DFT results

According to r2SCAN+rVV10, SF$_{4}$ (No. 43) has a ρ of 2.48 g cm⁻³, a ΔE vs. competing phases of 57 meV per atom and an energy of cohesion of 3.05 eV per atom.
At the DFT-r2SCAN level, Al$_{4}$Pt$_{2}$PbO$_{11}$ (No. 186) shows a magnetization M of 0.0 μB per atom.
At the DFT-r2SCAN level, Ta$_{4}$Cu$_{2}$O$_{11}$ (No. 40) shows a shear modulus μ of 48 GPa and an elastic modulus (E) of 133 GPa.
According to DFT-r2SCAN, WHf$_{6}$O$_{6}$N$_{6}$ (No. 148) has a ΔE$_{f}$ of -2.6 eV per atom.
At the DFT-r2SCAN level, Pd$_{3}$MgB (No. 62) shows a calculated VBM–CBM gap of 0.0 eV.
At the r2SCAN+rVV10 level, Ag$_{2}$Ba (No. 191) shows an atomic volume of 29 Å³ per atom. Experimentally, Ag2Ba (Imma) has a volume of 28.16 Å³/atom (diffraction).
According to DFT-r2SCAN, delta-AlO$_{2}$H (No. 31) has a static dielectric constant ε$_{0}$ of 9.
According to DFT-r2SCAN, GaCa$_{2}$ON (No. 129) has a ρ of 3.99 g cm⁻³, a ΔE vs. competing phases of 12 meV per atom, an energy of cohesion of 4.72 eV per atom and a total density of states (TDOS) at E$_{F}$ of 0.08 per eV per atom.
At the r2SCAN+rVV10 level, SnBa$_{2}$(110) (No. 225) shows a surface formation energy of 0.5 J/m².
According to DFT-r2SCAN, ScMg$_{3}$O$_{4}$ (No. 221) has a ρ of 3.74 g cm⁻³, a ΔE vs. competing phases of 229 meV per atom, an energy of cohesion of 5.40 eV per atom and a total density of states (TDOS) at E$_{F}$ of 0.26 per eV per atom.
According to r2SCAN+U, CuCsO$_{2}$ (No. 141) has a ΔE$_{f}$ of -1.1 eV per atom.
According to anisotropic Eliashberg theory in r2SCAN, CoGe$_{2}$ (No. 225) (spin-orbit: if heavy) has an anisotropic Eliashberg T$_{c}$ (r2SCAN, with any spin-orbit correction) of 2.2 K.
According to r2SCAN+rVV10, WV$_{2}$O$_{8}$ (No. 35) has a ΔE$_{f}$ of -2.4 eV per atom.
According to DD-r2SCANH with spin-orbit coupling, ordered In$_{0.4}$Al$_{0.6}$As (No. 44) has a calculated VBM–CBM gap of 1.9 eV.
At the r2SCAN+U level, TiMnBa$_{2}$O$_{6}$ (No. 225) shows a minimum optical phonon frequency at q = 0 of -73 1/cm.
According to strained cells' stresses (r2SCAN+rVV10), ordered PbAs$_{0.25}$P$_{0.75}$ (No. 147) (temperature: 600, bands: hse06, carriers: holes, doping: 19) has an input longitudinal modulus for the AMSET calculation of 47 GPa.